Relaxed structures from a DFT study of Cu on Si's site in Si2CN4 (Aea2)

They can include metastable forms and reference structures, such as a clean host or a free molecule. Learned potentials proposed many of the starting structures, and made any amorphous part.

A periodic cell (C24CuN96Si47, charge -1, atomic moments summing to 1.6 μB), relaxed in r2SCAN:
168
Lattice="0 -13.9259 0 0 0 -14.5487 10.9346 -6.963 -7.2743" pbc="T T T"
N 10.881 -8.226 -21.587
C 10.707 -7.048 -21.309
N 10.219 -16.901 -21.059
N 10.545 -19.814 -21.01
Si 7.656 -18.075 -19.394
Si 10.385 -16.726 -19.398
Si 8.746 -9.774 -19.413
N 8.396 -8.145 -19.165
C 8.159 -6.962 -19.151
C 10.902 -13.924 -19.061
N 7.898 -5.79 -19.07
N 10.701 -15.106 -18.969
N 7.523 -10.736 -18.658
N 10.255 -10.138 -18.656
N 8.879 -17.138 -18.625
Si 8.72 -16.755 -16.967
Si 7.679 -11.105 -16.985
Si 4.938 -9.78 -16.978
Si 10.408 -9.771 -16.982
Si 5.989 -4.139 -16.973
C 10.928 -20.875 -16.747
N 8.33 -15.127 -16.702
C 8.191 -13.931 -16.742
N 8.049 -12.732 -16.72
N 5.319 -8.155 -16.712
N 10.776 -8.146 -16.71
C 5.462 -6.958 -16.739
N 5.604 -5.761 -16.704
N 7.5 -17.716 -16.213
N 10.238 -17.098 -16.216
N 6.166 -10.748 -16.235
N 3.429 -10.146 -16.242
N 8.894 -10.136 -16.228
N 4.769 -3.178 -16.222
Si 6.003 -11.104 -14.557
Si 3.25 -9.831 -14.556
Si 8.736 -9.78 -14.551
Si 7.659 -18.067 -14.541
Si 4.922 -16.746 -14.549
Si 10.397 -16.747 -14.543
Cu 0.436 -11.361 -14.509
Si 2.206 -4.188 -14.549
N 5.295 -15.119 -14.278
N 10.764 -15.117 -14.283
C 5.46 -13.925 -14.312
C 10.927 -13.923 -14.318
N 5.629 -12.731 -14.284
N 2.857 -8.201 -14.285
N 8.356 -8.156 -14.285
C 2.729 -7.005 -14.313
C 8.194 -6.962 -14.309
N 2.612 -5.802 -14.278
N 8.031 -5.768 -14.272
N 6.144 -17.707 -13.794
N 8.879 -17.1 -13.797
N 2.15 -10.866 -13.798
N 7.523 -10.757 -13.807
N 4.804 -10.116 -13.816
N 10.251 -10.136 -13.803
N 0.685 -3.852 -13.804
N 3.413 -3.198 -13.8
Si 8.731 -16.746 -12.117
Si 2.191 -11.119 -12.129
Si 7.673 -11.102 -12.126
Si 4.926 -9.78 -12.134
Si 10.409 -9.782 -12.124
Si 0.534 -4.162 -12.119
Si 5.99 -4.139 -12.119
Si 3.254 -2.814 -12.13
N 2.878 -15.118 -11.887
N 8.349 -15.117 -11.864
C 8.197 -13.923 -11.888
N 8.042 -12.727 -11.855
N 5.301 -8.153 -11.858
N 10.794 -8.163 -11.858
C 5.456 -6.958 -11.887
N 5.61 -5.763 -11.853
C 2.709 -13.923 -11.839
N 0.159 -5.768 -11.794
N 2.543 -12.736 -11.719
N 7.505 -17.711 -11.375
N 10.243 -17.097 -11.383
N 0.688 -10.713 -11.373
N 6.157 -10.738 -11.386
N 3.423 -10.146 -11.374
N 8.892 -10.134 -11.379
N 2.048 -3.787 -11.373
N 4.772 -3.167 -11.377
Si 7.664 -18.069 -9.696
Si 10.425 -16.802 -9.678
Si 4.931 -16.736 -9.702
Si 0.526 -11.089 -9.71
Si 5.997 -11.096 -9.711
Si 3.264 -9.781 -9.708
Si 8.745 -9.786 -9.697
Si 2.205 -4.141 -9.7
C 5.458 -13.914 -9.47
C 2.737 -6.959 -9.46
C 8.201 -6.969 -9.463
N 8.004 -5.781 -9.457
N 10.775 -15.158 -9.425
N 5.291 -15.107 -9.441
N 0.145 -12.717 -9.44
N 5.623 -12.721 -9.44
N 2.896 -8.153 -9.434
N 8.391 -8.16 -9.416
N 2.581 -5.764 -9.422
N 8.883 -17.12 -8.952
N 7.509 -10.739 -8.959
N 10.25 -10.186 -8.955
N 4.782 -10.13 -8.956
N 0.69 -3.775 -8.954
N 6.145 -17.702 -8.949
N 2.04 -10.735 -8.949
N 3.418 -3.169 -8.948
Si 8.727 -16.734 -7.274
Si 2.197 -11.095 -7.277
Si 7.67 -11.105 -7.284
Si 4.937 -9.769 -7.283
Si 10.422 -9.816 -7.279
Si 0.531 -4.14 -7.281
Si 5.993 -4.13 -7.27
Si 3.259 -2.81 -7.273
N 8.174 -15.133 -7.093
C 8.113 -13.932 -7.079
N 2.874 -15.113 -7.01
C 2.724 -13.917 -7.045
N 2.574 -12.723 -7.02
N 8.023 -12.729 -7.012
N 5.3 -8.143 -7.015
C 5.444 -6.946 -7.048
N 0.155 -5.765 -7.019
N 5.581 -5.75 -7.022
N 7.507 -17.727 -6.522
N 0.684 -10.745 -6.523
N 6.159 -10.729 -6.534
N 8.895 -10.152 -6.534
N 3.424 -10.129 -6.54
N 2.043 -3.785 -6.527
N 4.772 -3.16 -6.522
Si 6.007 -11.091 -4.86
Si 3.273 -9.787 -4.86
Si 2.201 -4.148 -4.851
Si 4.925 -16.729 -4.844
Si 0.537 -11.1 -4.84
N 5.273 -15.097 -4.58
C 0.01 -13.929 -4.622
C 5.453 -13.906 -4.617
N 0.16 -12.735 -4.607
N 5.63 -12.714 -4.596
N 2.891 -8.162 -4.594
C 2.737 -6.968 -4.625
N 2.584 -5.772 -4.599
N 6.142 -17.685 -4.093
N 2.077 -10.777 -4.136
N 4.795 -10.122 -4.112
N 0.682 -3.806 -4.107
N 3.41 -3.175 -4.099
Si 2.209 -11.125 -2.439
Si 0.532 -4.187 -2.431
Si 3.248 -2.83 -2.418
C 2.762 -13.943 -2.205
N 2.675 -12.744 -2.22
C 0.002 -7.005 -2.187
N 0.161 -5.807 -2.171
N 2.857 -15.145 -2.131
N 0.688 -10.845 -1.783
N 2.048 -3.827 -1.679

A periodic cell (C24CuN96Si47, charge +1), relaxed in r2SCAN with forces of up to 0.20 eV/Å left:
168
Lattice="0 -13.9259 0 0 0 -14.5487 10.9346 -6.963 -7.2743" pbc="T T T"
C 10.432 -6.906 -21.478
Cu 10.495 -19.032 -21.33
N 10.092 -17.051 -20.987
Si 10.315 -16.673 -19.388
Si 8.736 -9.767 -19.423
Si 7.652 -18.061 -19.344
C 10.894 -13.862 -19.163
N 8.338 -8.148 -19.194
N 10.668 -15.042 -19.066
C 8.169 -6.955 -19.14
N 8.007 -5.765 -19.033
N 7.545 -10.764 -18.691
N 10.259 -10.087 -18.667
N 6.134 -17.702 -18.603
N 8.851 -17.091 -18.565
Si 5.109 -9.715 -17.084
Si 7.733 -11.125 -17.016
Si 10.434 -9.765 -16.981
Si 8.73 -16.745 -16.9
Si 5.997 -4.108 -16.927
N 5.585 -8.127 -16.815
C 5.583 -6.92 -16.757
C 8.256 -13.932 -16.697
N 8.136 -12.734 -16.746
N 10.832 -8.151 -16.685
N 8.381 -15.125 -16.579
N 5.582 -5.723 -16.625
N 6.211 -10.766 -16.286
N 8.915 -10.125 -16.251
N 3.579 -9.979 -16.331
N 7.509 -17.705 -16.159
N 10.261 -17.126 -16.189
N 4.781 -3.127 -16.196
N 1.069 -11.042 -14.763
Si 3.431 -9.592 -14.691
Si 6.032 -11.12 -14.616
Si 8.752 -9.803 -14.568
Si 7.692 -18.092 -14.494
Si 10.435 -16.783 -14.507
Si 4.979 -16.726 -14.518
Si 2.215 -4.048 -14.538
C 5.494 -13.919 -14.312
N 5.577 -12.716 -14.333
N 8.361 -8.19 -14.252
N 2.956 -8.057 -14.281
C 8.213 -6.993 -14.288
C 2.748 -6.862 -14.286
N 8.059 -5.798 -14.264
N 10.817 -15.165 -14.218
N 5.399 -15.117 -14.227
N 2.531 -5.687 -14.223
N 2.087 -10.643 -14.061
N 4.823 -10.113 -13.864
N 6.169 -17.728 -13.763
N 7.536 -10.799 -13.846
N 10.261 -10.181 -13.82
N 0.709 -3.649 -13.798
N 3.448 -3.118 -13.784
N 8.935 -17.154 -13.725
N 2.377 -12.758 -12.294
Si 7.674 -11.188 -12.176
Si 2.132 -11.103 -12.233
Si 4.951 -9.818 -12.166
C 2.692 -13.909 -12.075
Si 10.413 -9.842 -12.142
Si 6.026 -4.175 -12.092
Si 0.547 -4.083 -12.131
Si 3.308 -2.785 -12.101
Si 8.813 -16.817 -12.036
C 8.26 -14.005 -11.862
N 8.003 -12.828 -11.937
C 5.464 -6.999 -11.873
N 0.189 -5.714 -11.936
N 2.987 -15.053 -11.848
N 5.267 -8.191 -11.848
N 10.759 -8.213 -11.849
N 5.652 -5.809 -11.843
N 8.519 -15.177 -11.728
N 3.404 -10.224 -11.479
N 6.157 -10.804 -11.432
N 0.677 -10.673 -11.434
N 8.897 -10.235 -11.412
N 2.06 -3.726 -11.378
N 4.807 -3.199 -11.351
N 7.547 -17.763 -11.333
N 10.33 -17.232 -11.259
Si 5.994 -11.159 -9.752
Si 3.252 -9.819 -9.781
Si 7.687 -18.145 -9.661
Si 4.963 -16.786 -9.669
Si 0.524 -11.087 -9.746
Si 8.726 -9.859 -9.749
Si 2.219 -4.158 -9.715
Si 10.457 -16.835 -9.574
N 0.161 -12.725 -9.592
N 2.873 -8.189 -9.587
C 2.73 -6.991 -9.577
C 5.469 -13.97 -9.472
C 0.024 -13.919 -9.526
N 5.593 -12.771 -9.485
N 8.356 -8.238 -9.486
C 8.187 -7.046 -9.48
N 2.585 -5.796 -9.522
N 5.332 -15.163 -9.402
N 8.024 -5.854 -9.404
N 10.848 -15.21 -9.308
N 2.043 -10.764 -8.991
N 7.513 -10.819 -8.997
N 4.772 -10.175 -9.031
N 10.246 -10.203 -8.978
N 0.703 -3.805 -8.969
N 6.176 -17.757 -8.918
N 8.941 -17.236 -8.892
N 3.44 -3.217 -8.941
Si 4.95 -9.813 -7.35
Si 2.22 -11.132 -7.311
Si 7.678 -11.149 -7.314
Si 10.363 -9.809 -7.322
Si 0.546 -4.182 -7.294
Si 3.261 -2.841 -7.271
Si 8.664 -16.759 -7.24
N 8.129 -15.148 -7.214
Si 5.972 -4.183 -7.238
C 2.745 -13.949 -7.075
C 8.117 -13.95 -7.126
N 2.614 -12.751 -7.072
N 5.347 -8.194 -7.116
N 10.565 -8.06 -7.127
C 5.457 -6.995 -7.074
N 0.184 -5.813 -7.053
N 2.877 -15.145 -7.018
N 8.101 -12.746 -6.995
C 0.031 -7.007 -7.029
N 5.566 -5.799 -6.973
N 6.16 -10.789 -6.591
N 3.44 -10.151 -6.58
N 8.879 -10.147 -6.555
N 7.462 -17.743 -6.475
N 0.724 -10.799 -6.501
N 2.048 -3.811 -6.525
N 4.764 -3.194 -6.506
Si 6.036 -11.127 -4.91
Si 3.321 -9.763 -4.91
Si 4.931 -16.743 -4.836
Si 0.614 -11.177 -4.821
Si 2.221 -4.153 -4.849
N 5.305 -15.116 -4.583
C 5.474 -13.923 -4.625
N 5.637 -12.729 -4.598
N 2.932 -8.152 -4.635
C 2.787 -6.955 -4.635
N 2.646 -5.761 -4.567
C 0.079 -0.072 -4.59
N 0.342 -12.82 -4.538
N 4.852 -10.108 -4.183
N 2.133 -10.748 -4.108
N 0.693 -3.845 -4.104
N 3.408 -3.149 -4.09
Si 2.449 -11.063 -2.469
Si 0.558 -4.206 -2.431
Si 3.271 -2.783 -2.419
N 2.888 -15.072 -2.15
C 2.861 -13.87 -2.172
N 0.24 -5.854 -2.152
N 2.835 -12.658 -2.121
C 0.074 -7.05 -2.121
N 2.054 -3.759 -1.672
N 0.981 -10.702 -1.542

A periodic cell (C24CuN96Si47, charge -2, atomic moments summing to 0.9 μB), relaxed in r2SCAN:
168
Lattice="0 -13.9259 0 0 0 -14.5487 10.9346 -6.963 -7.2743" pbc="T T T"
N 10.913 -8.226 -21.529
N 10.163 -16.813 -21.006
Si 7.656 -18.061 -19.387
Si 10.336 -16.658 -19.375
Si 8.755 -9.764 -19.428
N 8.388 -8.142 -19.16
C 8.184 -6.952 -19.163
N 7.955 -5.773 -19.083
C 10.89 -13.895 -18.986
N 10.623 -15.058 -18.816
N 7.538 -10.734 -18.665
N 10.257 -10.132 -18.657
N 8.844 -17.114 -18.59
Si 7.694 -11.105 -16.992
Si 4.937 -9.807 -16.988
Si 10.411 -9.756 -16.988
Si 5.978 -4.159 -16.964
Si 8.697 -16.749 -16.936
C 10.931 -20.856 -16.759
N 8.105 -12.73 -16.751
C 8.19 -13.934 -16.716
N 5.337 -8.18 -16.736
N 10.777 -8.128 -16.723
C 5.466 -6.982 -16.747
N 5.598 -5.784 -16.699
N 8.272 -15.134 -16.616
N 3.43 -10.171 -16.258
N 7.486 -17.734 -16.197
N 10.224 -17.094 -16.204
N 6.175 -10.766 -16.244
N 8.9 -10.126 -16.231
N 4.76 -3.192 -16.216
Si 6.011 -11.104 -14.562
Si 3.244 -9.833 -14.573
Si 8.743 -9.78 -14.552
Si 7.648 -18.072 -14.525
Si 4.918 -16.745 -14.546
Si 10.389 -16.747 -14.534
Cu 0.388 -11.335 -14.504
Si 2.209 -4.183 -14.537
N 2.957 -8.166 -14.354
N 5.314 -15.123 -14.288
N 10.754 -15.113 -14.271
C 5.478 -13.929 -14.322
C 10.923 -13.922 -14.316
N 5.655 -12.737 -14.295
N 8.364 -8.157 -14.274
C 2.793 -6.977 -14.328
C 8.193 -6.964 -14.29
N 2.658 -5.777 -14.24
N 8.023 -5.772 -14.243
N 6.131 -17.714 -13.786
N 8.869 -17.099 -13.791
N 2.098 -10.763 -13.802
N 7.532 -10.756 -13.811
N 4.809 -10.127 -13.829
N 10.254 -10.138 -13.797
N 0.686 -3.856 -13.805
N 3.403 -3.16 -13.799
Si 2.152 -11.057 -12.165
Si 4.924 -9.786 -12.15
Si 8.735 -16.75 -12.107
Si 7.676 -11.101 -12.13
Si 10.421 -9.798 -12.112
Si 0.543 -4.145 -12.124
Si 5.983 -4.138 -12.11
Si 3.258 -2.771 -12.128
N 2.926 -15.072 -11.852
N 8.36 -15.115 -11.856
C 2.689 -13.884 -11.861
C 8.205 -13.922 -11.882
N 8.049 -12.725 -11.853
N 5.31 -8.157 -11.867
C 5.452 -6.96 -11.891
N 5.594 -5.762 -11.854
N 2.461 -12.705 -11.793
N 10.831 -8.187 -11.838
N 0.223 -5.759 -11.798
N 7.498 -17.702 -11.368
N 10.245 -17.12 -11.396
N 0.661 -10.66 -11.371
N 6.157 -10.743 -11.393
N 3.424 -10.142 -11.378
N 8.892 -10.13 -11.382
N 2.048 -3.741 -11.372
N 4.77 -3.161 -11.37
Si 7.667 -18.081 -9.69
Si 10.457 -16.895 -9.674
Si 4.933 -16.731 -9.695
Si 0.518 -11.061 -9.719
Si 6.008 -11.092 -9.716
Si 3.271 -9.772 -9.717
Si 8.765 -9.793 -9.694
Si 2.203 -4.122 -9.707
C 5.457 -13.908 -9.472
N 0.15 -12.699 -9.454
C 8.196 -6.986 -9.471
C 2.745 -6.945 -9.476
N 2.564 -5.753 -9.453
N 7.907 -5.821 -9.524
N 10.835 -15.238 -9.409
N 5.27 -15.097 -9.444
N 5.638 -12.717 -9.44
N 8.457 -8.163 -9.386
N 2.931 -8.135 -9.435
N 2.037 -10.713 -8.959
N 7.517 -10.738 -8.965
N 10.256 -10.225 -8.953
N 4.789 -10.128 -8.969
N 0.691 -3.76 -8.952
N 6.151 -17.688 -8.941
N 8.905 -17.172 -8.941
N 3.421 -3.17 -8.942
Si 8.721 -16.713 -7.271
N 8.053 -15.124 -7.271
Si 2.2 -11.083 -7.289
Si 7.69 -11.109 -7.289
Si 4.956 -9.77 -7.297
Si 10.442 -9.789 -7.283
Si 0.532 -4.137 -7.282
Si 5.994 -4.12 -7.263
Si 3.258 -2.807 -7.268
C 8.071 -13.927 -7.159
N 10.182 -19.826 -7.101
C 2.726 -13.911 -7.058
C 10.525 -7.047 -7.082
C 5.463 -6.945 -7.058
N 2.869 -15.108 -7.014
N 2.583 -12.715 -7.048
N 8.066 -12.724 -7.005
N 5.333 -8.145 -7.03
N 0.159 -5.764 -7.028
N 5.584 -5.747 -7.028
N 3.439 -10.124 -6.56
N 7.491 -17.7 -6.507
N 0.688 -10.739 -6.533
N 6.17 -10.739 -6.545
N 8.903 -10.144 -6.545
N 2.042 -3.782 -6.524
N 4.766 -3.157 -6.512
Si 6.029 -11.102 -4.87
Si 3.29 -9.799 -4.876
Si 2.201 -4.162 -4.85
Si 4.916 -16.74 -4.83
Si 0.549 -11.111 -4.847
N 0.18 -12.758 -4.666
N 5.264 -15.109 -4.551
C 5.474 -13.922 -4.615
N 5.683 -12.736 -4.617
N 2.925 -8.169 -4.604
C 2.764 -6.976 -4.635
N 2.611 -5.78 -4.613
C 0.036 -0.024 -4.636
N 2.098 -10.788 -4.171
N 6.128 -17.709 -4.086
N 4.807 -10.147 -4.125
N 0.678 -3.848 -4.102
N 3.398 -3.181 -4.092
Si 2.225 -11.177 -2.474
Si 0.526 -4.244 -2.422
Si 3.231 -2.85 -2.406
N 2.826 -12.775 -2.345
C 2.812 -13.972 -2.241
C 0.035 -7.081 -2.184
N 0.17 -5.874 -2.187
N 2.822 -15.175 -2.095
N 0.697 -10.989 -1.873
N 2.044 -3.866 -1.677

A periodic cell (C24CuN96Si47, atomic moments summing to 2.4 μB), relaxed in r2SCAN:
168
Lattice="0 -13.9259 0 0 0 -14.5487 10.9346 -6.963 -7.2743" pbc="T T T"
N 10.913 -8.257 -21.603
C 10.775 -7.063 -21.442
N 10.639 -19.804 -21.226
N 10.209 -16.873 -21.051
Si 7.66 -18.069 -19.393
Si 10.388 -16.708 -19.373
Si 8.748 -9.776 -19.4
N 8.411 -8.145 -19.16
C 8.189 -6.959 -19.161
N 7.963 -5.779 -19.102
C 10.916 -13.917 -19.047
N 10.721 -15.101 -18.95
N 7.525 -10.736 -18.652
N 10.263 -10.132 -18.655
N 8.88 -17.125 -18.628
Si 8.721 -16.75 -16.961
Si 7.678 -11.108 -16.977
Si 4.941 -9.781 -16.978
Si 10.412 -9.772 -16.976
Si 5.993 -4.145 -16.973
C 10.933 -20.877 -16.744
N 8.329 -15.127 -16.694
C 8.191 -13.93 -16.735
N 8.05 -12.732 -16.715
N 5.307 -8.158 -16.698
N 10.78 -8.148 -16.71
C 5.46 -6.963 -16.733
N 5.61 -5.768 -16.705
N 7.505 -17.72 -16.217
N 10.24 -17.1 -16.219
N 6.161 -10.75 -16.23
N 3.427 -10.156 -16.235
N 8.896 -10.137 -16.23
N 4.774 -3.182 -16.22
Si 6.01 -11.114 -14.555
Si 3.266 -9.81 -14.557
Si 8.739 -9.78 -14.552
Si 7.663 -18.074 -14.544
Si 4.931 -16.749 -14.546
Si 10.397 -16.742 -14.546
Cu 0.437 -11.255 -14.525
Si 2.214 -4.183 -14.546
N 5.296 -15.122 -14.276
N 10.77 -15.117 -14.278
C 5.462 -13.929 -14.309
C 10.931 -13.923 -14.312
N 5.628 -12.735 -14.28
N 2.85 -8.198 -14.283
N 8.358 -8.16 -14.279
C 2.728 -6.999 -14.312
C 8.2 -6.965 -14.304
N 2.612 -5.801 -14.278
N 8.041 -5.771 -14.268
N 6.149 -17.713 -13.795
N 8.879 -17.099 -13.801
N 2.149 -10.844 -13.787
N 7.524 -10.754 -13.804
N 4.795 -10.136 -13.809
N 10.253 -10.135 -13.801
N 0.688 -3.867 -13.796
N 3.415 -3.193 -13.799
Si 8.726 -16.743 -12.126
Si 2.2 -11.116 -12.105
Si 7.672 -11.105 -12.125
Si 4.933 -9.783 -12.125
Si 10.41 -9.781 -12.125
Si 0.543 -4.158 -12.106
Si 5.995 -4.144 -12.12
Si 3.268 -2.82 -12.125
N 2.887 -15.123 -11.877
C 2.721 -13.929 -11.853
C 8.199 -13.923 -11.881
N 5.305 -8.157 -11.866
C 5.462 -6.962 -11.889
N 5.618 -5.767 -11.851
N 8.352 -15.118 -11.849
N 2.553 -12.739 -11.767
N 8.047 -12.728 -11.85
N 10.793 -8.161 -11.849
N 0.173 -5.766 -11.793
N 7.511 -17.714 -11.374
N 10.244 -17.098 -11.387
N 0.685 -10.724 -11.378
N 6.157 -10.745 -11.378
N 3.429 -10.145 -11.362
N 8.89 -10.132 -11.379
N 2.056 -3.785 -11.37
N 4.782 -3.171 -11.373
Si 7.666 -18.073 -9.698
Si 10.396 -16.771 -9.701
Si 4.939 -16.737 -9.697
Si 0.527 -11.093 -9.703
Si 5.998 -11.099 -9.701
Si 3.266 -9.775 -9.694
Si 8.741 -9.784 -9.701
Si 2.21 -4.138 -9.693
C 5.47 -13.918 -9.461
C 2.74 -6.955 -9.452
C 8.222 -6.965 -9.453
N 10.797 -15.157 -9.404
N 5.308 -15.111 -9.437
N 0.15 -12.72 -9.443
N 5.634 -12.724 -9.426
N 8.416 -8.156 -9.403
N 2.897 -8.149 -9.425
N 2.585 -5.76 -9.419
N 8.034 -5.776 -9.442
N 2.042 -10.739 -8.95
N 7.511 -10.733 -8.953
N 10.248 -10.191 -8.954
N 4.784 -10.131 -8.95
N 0.692 -3.778 -8.951
N 6.155 -17.706 -8.947
N 8.885 -17.116 -8.948
N 3.424 -3.165 -8.948
Si 8.704 -16.707 -7.279
Si 2.198 -11.1 -7.276
Si 7.665 -11.089 -7.278
Si 10.418 -9.867 -7.281
Si 4.936 -9.768 -7.277
Si 0.534 -4.142 -7.276
Si 5.998 -4.135 -7.269
Si 3.268 -2.809 -7.272
N 8.162 -15.11 -7.116
C 8.113 -13.908 -7.085
N 2.884 -15.114 -7.002
C 2.731 -13.919 -7.037
N 2.577 -12.724 -7.01
N 8.049 -12.706 -7.002
N 5.305 -8.145 -7.005
C 5.457 -6.95 -7.036
N 0.157 -5.766 -7.011
N 5.606 -5.755 -7.007
N 7.516 -17.716 -6.522
N 0.683 -10.747 -6.526
N 6.158 -10.729 -6.526
N 3.422 -10.132 -6.534
N 8.898 -10.141 -6.528
N 2.05 -3.784 -6.529
N 4.782 -3.162 -6.521
Si 6.009 -11.097 -4.852
Si 3.273 -9.78 -4.858
Si 2.206 -4.149 -4.856
Si 4.929 -16.733 -4.843
Si 0.535 -11.107 -4.849
N 5.287 -15.105 -4.571
C 0.008 -13.928 -4.608
C 5.461 -13.913 -4.611
N 0.158 -12.733 -4.579
N 5.634 -12.72 -4.589
N 2.885 -8.162 -4.578
C 2.733 -6.967 -4.614
N 2.578 -5.772 -4.587
N 6.146 -17.696 -4.095
N 2.07 -10.771 -4.123
N 4.79 -10.13 -4.108
N 0.687 -3.802 -4.106
N 3.414 -3.179 -4.098
Si 2.226 -11.139 -2.443
Si 0.539 -4.179 -2.436
Si 3.258 -2.839 -2.418
C 2.739 -13.955 -2.191
N 2.62 -12.757 -2.187
C 0.018 -7 -2.178
N 0.168 -5.805 -2.17
N 2.858 -15.153 -2.13
N 0.692 -10.798 -1.775
N 2.047 -3.824 -1.674

A periodic cell (C24CuN96Si47, charge +2, atomic moments summing to 0.8 μB), relaxed in r2SCAN with forces of up to 0.10 eV/Å left:
168
Lattice="0 -13.9259 0 0 0 -14.5487 10.9346 -6.963 -7.2743" pbc="T T T"
C 10.55 -6.878 -21.501
Cu 10.398 -18.943 -21.223
N 10.081 -17.062 -20.958
Si 7.68 -18.032 -19.361
Si 8.731 -9.753 -19.401
Si 10.34 -16.657 -19.34
C 10.915 -13.85 -19.167
N 8.335 -8.123 -19.15
C 8.262 -6.922 -19.198
N 8.242 -5.711 -19.224
N 10.739 -15.043 -19.088
N 7.538 -10.757 -18.685
N 10.254 -10.076 -18.654
N 6.155 -17.76 -18.612
N 8.85 -17.039 -18.562
Si 5.08 -9.762 -17.066
Si 7.726 -11.13 -17.01
Si 10.43 -9.781 -16.959
Si 8.726 -16.738 -16.882
Si 6.016 -4.15 -16.93
N 8.142 -12.738 -16.76
N 5.519 -8.172 -16.773
C 8.254 -13.935 -16.68
N 10.837 -8.173 -16.651
C 5.574 -6.966 -16.742
N 5.629 -5.769 -16.639
N 8.371 -15.127 -16.535
N 6.201 -10.797 -16.275
N 3.55 -10.044 -16.307
N 7.523 -17.731 -16.162
N 10.259 -17.127 -16.186
N 8.905 -10.136 -16.24
N 4.795 -3.178 -16.197
N 0.997 -10.965 -14.748
Si 3.421 -9.644 -14.67
Si 6.028 -11.159 -14.605
Si 8.744 -9.823 -14.555
Si 7.699 -18.12 -14.494
Si 4.986 -16.771 -14.518
Si 10.434 -16.795 -14.499
Si 2.215 -4.091 -14.534
C 5.496 -13.959 -14.311
N 5.582 -12.756 -14.319
N 2.916 -8.117 -14.267
C 8.219 -7.016 -14.277
C 2.712 -6.919 -14.278
N 8.084 -5.819 -14.261
N 5.394 -15.157 -14.24
N 10.828 -15.185 -14.197
N 8.35 -8.214 -14.232
N 2.492 -5.743 -14.227
N 2.04 -10.679 -14.036
N 6.177 -17.768 -13.759
N 7.528 -10.821 -13.835
N 4.81 -10.161 -13.848
N 10.256 -10.207 -13.816
N 0.713 -3.652 -13.792
N 3.456 -3.174 -13.783
N 8.927 -17.162 -13.729
N 2.342 -12.792 -12.302
Si 7.673 -11.201 -12.164
Si 2.125 -11.139 -12.2
Si 4.941 -9.844 -12.154
C 2.684 -13.941 -12.088
Si 10.412 -9.858 -12.143
Si 6.029 -4.205 -12.085
Si 0.542 -4.068 -12.119
Si 3.317 -2.819 -12.104
Si 8.797 -16.823 -12.045
N 2.992 -15.081 -11.876
N 8.015 -12.836 -11.917
N 5.24 -8.213 -11.853
N 10.768 -8.233 -11.854
C 5.458 -7.025 -11.864
N 0.163 -5.699 -11.931
C 8.253 -14.015 -11.846
N 5.666 -5.838 -11.819
N 8.497 -15.192 -11.711
N 3.396 -10.259 -11.462
N 6.154 -10.821 -11.417
N 0.659 -10.71 -11.418
N 8.896 -10.241 -11.407
N 2.06 -3.739 -11.373
N 4.811 -3.222 -11.35
N 7.553 -17.787 -11.33
N 10.319 -17.23 -11.266
Si 3.244 -9.841 -9.763
Si 8.735 -9.849 -9.751
Si 7.688 -18.15 -9.656
Si 4.963 -16.798 -9.67
Si 5.999 -11.168 -9.734
Si 0.514 -11.116 -9.717
Si 2.218 -4.176 -9.709
Si 10.434 -16.808 -9.603
N 0.133 -12.745 -9.565
N 2.858 -8.212 -9.579
C 2.723 -7.012 -9.573
C 5.49 -13.983 -9.454
N 8.398 -8.219 -9.493
C 8.226 -7.029 -9.457
N 2.585 -5.816 -9.527
C 0.012 -0.015 -9.492
N 5.336 -15.177 -9.4
N 5.645 -12.787 -9.448
N 10.887 -15.219 -9.29
N 8.082 -5.836 -9.337
N 2.036 -10.79 -8.977
N 7.515 -10.785 -8.984
N 4.765 -10.196 -9.017
N 10.254 -10.203 -8.969
N 0.699 -3.829 -8.964
N 6.177 -17.771 -8.917
N 8.936 -17.205 -8.886
N 3.444 -3.239 -8.937
Si 8.653 -16.712 -7.254
Si 2.212 -11.157 -7.294
Si 7.678 -11.098 -7.303
Si 4.931 -9.821 -7.338
Si 10.37 -9.819 -7.316
Si 0.544 -4.205 -7.289
Si 3.261 -2.861 -7.268
N 8.23 -15.089 -7.167
Si 5.978 -4.188 -7.238
C 2.747 -13.97 -7.057
C 8.182 -13.888 -7.098
N 5.315 -8.198 -7.107
N 10.603 -8.032 -7.125
C 5.48 -7.005 -7.057
N 2.887 -15.165 -7.009
N 2.608 -12.773 -7.045
N 8.145 -12.687 -6.984
C 0.035 -7.027 -7.013
N 0.181 -5.832 -7.041
N 5.656 -5.817 -6.947
N 6.159 -10.778 -6.577
N 3.429 -10.173 -6.562
N 7.466 -17.689 -6.486
N 0.713 -10.821 -6.491
N 8.879 -10.089 -6.545
N 2.049 -3.834 -6.523
N 4.763 -3.221 -6.5
Si 6.032 -11.148 -4.902
Si 3.305 -9.794 -4.891
Si 4.947 -16.777 -4.831
Si 0.597 -11.201 -4.814
Si 2.224 -4.181 -4.849
N 5.347 -15.157 -4.566
C 5.505 -13.963 -4.623
N 5.663 -12.766 -4.614
N 2.911 -8.186 -4.604
C 2.775 -6.988 -4.619
N 2.64 -5.792 -4.563
C 0.062 -0.088 -4.581
N 0.296 -12.831 -4.507
N 4.834 -10.152 -4.165
N 2.114 -10.78 -4.084
N 0.696 -3.858 -4.104
N 3.425 -3.191 -4.087
Si 2.427 -11.121 -2.453
Si 0.56 -4.21 -2.433
Si 3.287 -2.833 -2.417
N 2.902 -15.121 -2.144
C 2.826 -13.924 -2.146
N 2.738 -12.715 -2.067
C 0.082 -7.052 -2.114
N 0.216 -5.856 -2.148
N 2.06 -3.798 -1.668
N 0.934 -10.724 -1.512
